DFT results

zinc-blende ZnSe [F-43m]
functional: PET-MAD-S 1.6 (machine-learned potential)
volume per atom: 22.7 A^3/atom
experiment: volume 22.76 Å³/atom (diffraction)

SnSiO4 [C2221]
functional: DFT-PBEsol
volume per atom: 16.2 A^3/atom